Computed values

Task: estimate the r2SCAN+U result for Sr3MnO5 (space group #123).
Answer: maximum magnetic moment on an individual atom 2.53 μB, saturation magnetic polarisation Js 0.00 T and energy of the lowest non-ferromagnetic order relative to the ferromagnetic state -66 meV per magnetic atom

Task: estimate the r2SCAN+rVV10 result for 1T-vanadium diselenide (remark: the magnetic order is undecided).
Answer: maximum magnetic moment on an individual atom 1.23 μB, saturation magnetic polarisation Js 0.20 T, magnitude of the spin polarisation of the Fermi-level density of states 82 % and energy of the lowest non-ferromagnetic order relative to the ferromagnetic state 3 meV per magnetic atom

Q: What does r2SCAN+rVV10 give for V3AlBi (space group #160) (remark: the magnetic order is undecided)?
A: The maximum magnetic moment on an individual atom is 2.00 μB, the saturation magnetic polarisation Js is 0.08 T and the magnitude of the spin polarisation of the Fermi-level density of states is 24 %.

Task: estimate the r2SCAN+U+rVV10 result for Cs2NaMoCl6 double perovskite (space group Fm-3m).
Answer: maximum magnetic moment on an individual atom 2.15 μB, saturation magnetic polarisation Js 0.00 T and energy of the lowest non-ferromagnetic order relative to the ferromagnetic state -2 meV per magnetic atom

Q: What does r2SCAN give for K2RuNb3O11 (space group #1)?
A: The maximum magnetic moment on an individual atom is 1.39 μB, the saturation magnetic polarisation Js is 0.00 T and the energy of the lowest non-ferromagnetic order relative to the ferromagnetic state is -5 meV per magnetic atom.

Task: estimate the r2SCAN result for Ba2MgIrO6 (space group Fm-3m).
Answer: maximum magnetic moment on an individual atom 1.10 μB, saturation magnetic polarisation Js 0.00 T and energy of the lowest non-ferromagnetic order relative to the ferromagnetic state -66 meV per magnetic atom

Q: What does r2SCAN give for Fe6Pd (space group #129) (remark: the magnetic order is undecided)?
A: The maximum magnetic moment on an individual atom is 3.15 μB, the saturation magnetic polarisation Js is 0.00 T, the magnitude of the spin polarisation of the Fermi-level density of states is 0.00 % and the energy of the lowest non-ferromagnetic order relative to the ferromagnetic state is -1 meV per magnetic atom.

Experimentally, La2NiMnO6 (P21/c) has a net moment of 0.495 μB/atom (roughly, at 5 K, from the saturation magnetisation, on a polycrystal). Experimentally, La2NiMnO6 (double perovskite) has an ordered moment of 3 μB (ceramic, for Mn, neutron diffraction).
Task: estimate the r2SCAN+U result for lanthanum nickel manganite (space group #150).
Answer: maximum magnetic moment on an individual atom 2.56 μB, saturation magnetic polarisation Js 0.00 T and energy of the lowest non-ferromagnetic order relative to the ferromagnetic state -46.8 meV per magnetic atom

Q: What does r2SCAN+rVV10 give for GaCrGeS5 (space group #36)?
A: The maximum magnetic moment on an individual atom is 2.78 μB, the saturation magnetic polarisation Js is 0.00 T and the energy of the lowest non-ferromagnetic order relative to the ferromagnetic state is -1 meV per magnetic atom.

Task: estimate the r2SCAN+rVV10 result for SnRuTeO7 (space group P21/c).
Answer: maximum magnetic moment on an individual atom 0.95 μB, saturation magnetic polarisation Js 0.00 T and energy of the lowest non-ferromagnetic order relative to the ferromagnetic state -171.7 meV per magnetic atom

Q: What does r2SCAN+U give for La3TiO6 (space group #2)?
A: The maximum magnetic moment on an individual atom is 0.67 μB, the saturation magnetic polarisation Js is 0.00 T and the energy of the lowest non-ferromagnetic order relative to the ferromagnetic state is -4 meV per magnetic atom.

When CuO (C2/c) is measured, the ordered moment is 0.65 μB (for Cu).
Task: estimate the r2SCAN+rVV10 result for cupric oxide (space group #131).
Answer: maximum magnetic moment on an individual atom 0.58 μB, saturation magnetic polarisation Js 0.00 T and energy of the lowest non-ferromagnetic order relative to the ferromagnetic state -39 meV per magnetic atom

Q: What does r2SCAN+U give for Ac2FeAlO6 (space group P4/mbm)?
A: The maximum magnetic moment on an individual atom is 3.91 μB, the saturation magnetic polarisation Js is 0.00 T and the energy of the lowest non-ferromagnetic order relative to the ferromagnetic state is -196 meV per magnetic atom.

Q: What does r2SCAN+rVV10 give for Ba2MnAuTe2F3 (space group #12)?
A: The maximum magnetic moment on an individual atom is 4.32 μB, the saturation magnetic polarisation Js is 0.00 T and the energy of the lowest non-ferromagnetic order relative to the ferromagnetic state is -72 meV per magnetic atom.

Task: estimate the r2SCAN result for Ti2VMn2C2 (space group #139).
Answer: maximum magnetic moment on an individual atom 2.77 μB, saturation magnetic polarisation Js 0.00 T and magnitude of the spin polarisation of the Fermi-level density of states 0.00 %

Q: What does r2SCAN give for Co2Pd3 (space group #213)?
A: The maximum magnetic moment on an individual atom is 2.21 μB, the saturation magnetic polarisation Js is 0.88 T, the magnitude of the spin polarisation of the Fermi-level density of states is 78 % and the energy of the lowest non-ferromagnetic order relative to the ferromagnetic state is 86 meV per magnetic atom.

Q: What does r2SCAN give for Hf2MoMn3 (space group #194)?
A: The maximum magnetic moment on an individual atom is 2.84 μB, the saturation magnetic polarisation Js is 0.00 T, the magnitude of the spin polarisation of the Fermi-level density of states is 0.00 % and the energy of the lowest non-ferromagnetic order relative to the ferromagnetic state is -61 meV per magnetic atom.

Task: estimate the r2SCAN result for KCu2Cl4F (space group #2).
Answer: maximum magnetic moment on an individual atom 0.63 μB, saturation magnetic polarisation Js 0.00 T and energy of the lowest non-ferromagnetic order relative to the ferromagnetic state -4 meV per magnetic atom

Task: estimate the r2SCAN result for FeRh3Al4 (space group #229) (remark: the magnetic order is undecided).
Answer: maximum magnetic moment on an individual atom 0.71 μB, saturation magnetic polarisation Js 0.00 T, magnitude of the spin polarisation of the Fermi-level density of states 0.00 % and energy of the lowest non-ferromagnetic order relative to the ferromagnetic state -4 meV per magnetic atom

Q: What does r2SCAN+U give for Ga3TiO6 (space group #11)?
A: The maximum magnetic moment on an individual atom is 0.69 μB, the saturation magnetic polarisation Js is 0.00 T and the energy of the lowest non-ferromagnetic order relative to the ferromagnetic state is -25 meV per magnetic atom.

Q: What does r2SCAN give for Lu2TaMnC3 (space group #8)?
A: The maximum magnetic moment on an individual atom is 2.71 μB, the saturation magnetic polarisation Js is 0.00 T, the magnitude of the spin polarisation of the Fermi-level density of states is 0.00 % and the energy of the lowest non-ferromagnetic order relative to the ferromagnetic state is -37 meV per magnetic atom.

Q: What does r2SCAN give for Y2In3N5 (space group #156)?
A: The maximum magnetic moment on an individual atom is 0.25 μB.

Q: What does r2SCAN+rVV10 give for Ca3Y2Bi3 (space group #193)?
A: The maximum magnetic moment on an individual atom is 0.10 μB, the saturation magnetic polarisation Js is 0.00 T, the magnitude of the spin polarisation of the Fermi-level density of states is 0.00 % and the energy of the lowest non-ferromagnetic order relative to the ferromagnetic state is -15 meV per magnetic atom.

Q: What does r2SCAN give for FeGa (space group P4/mmm)?
A: The maximum magnetic moment on an individual atom is 2.61 μB, the saturation magnetic polarisation Js is 0.00 T, the magnitude of the spin polarisation of the Fermi-level density of states is 0.00 % and the energy of the lowest non-ferromagnetic order relative to the ferromagnetic state is -134.2 meV per magnetic atom.

Task: estimate the r2SCAN+rVV10 result for MgCr2Te4 (space group #227).
Answer: maximum magnetic moment on an individual atom 3.17 μB, saturation magnetic polarisation Js 0.36 T and energy of the lowest non-ferromagnetic order relative to the ferromagnetic state 17 meV per magnetic atom

Task: estimate the r2SCAN+rVV10 result for Tl4ScOsO4F4 (space group Cmmm).
Answer: maximum magnetic moment on an individual atom 1.25 μB, saturation magnetic polarisation Js 0.00 T and energy of the lowest non-ferromagnetic order relative to the ferromagnetic state -45 meV per magnetic atom

Task: estimate the r2SCAN result for Li2CoN (space group #71).
Answer: maximum magnetic moment on an individual atom 1.36 μB, saturation magnetic polarisation Js 0.00 T and energy of the lowest non-ferromagnetic order relative to the ferromagnetic state -272 meV per magnetic atom

Q: What does r2SCAN give for Li8V5S14 (space group #11)?
A: The maximum magnetic moment on an individual atom is 1.11 μB and the saturation magnetic polarisation Js is 0.13 T.

Q: What does r2SCAN give for Sr4TaP (space group P-3m1)?
A: The maximum magnetic moment on an individual atom is 0.13 μB, the saturation magnetic polarisation Js is 0.04 T and the magnitude of the spin polarisation of the Fermi-level density of states is 10 %.

Q: What does r2SCAN give for ordered FeSn0.5Ge0.5 (space group #129) (remark: the magnetic order is undecided)?
A: The maximum magnetic moment on an individual atom is 2.80 μB, the saturation magnetic polarisation Js is 0.00 T, the magnitude of the spin polarisation of the Fermi-level density of states is 0.00 % and the energy of the lowest non-ferromagnetic order relative to the ferromagnetic state is 0.0 meV per magnetic atom.

Task: estimate the r2SCAN result for Sr3MnGe4As2 (space group P-3m1).
Answer: maximum magnetic moment on an individual atom 4.06 μB, saturation magnetic polarisation Js 0.00 T, magnitude of the spin polarisation of the Fermi-level density of states 0.00 % and energy of the lowest non-ferromagnetic order relative to the ferromagnetic state -314 meV per magnetic atom

Q: What does r2SCAN+U+rVV10 give for CoWO4(CO2) (space group #12) (remark: the magnetic order is undecided)?
A: The maximum magnetic moment on an individual atom is 2.41 μB, the saturation magnetic polarisation Js is 0.27 T, the magnitude of the spin polarisation of the Fermi-level density of states is 42 % and the energy of the lowest non-ferromagnetic order relative to the ferromagnetic state is 0.0 meV per magnetic atom.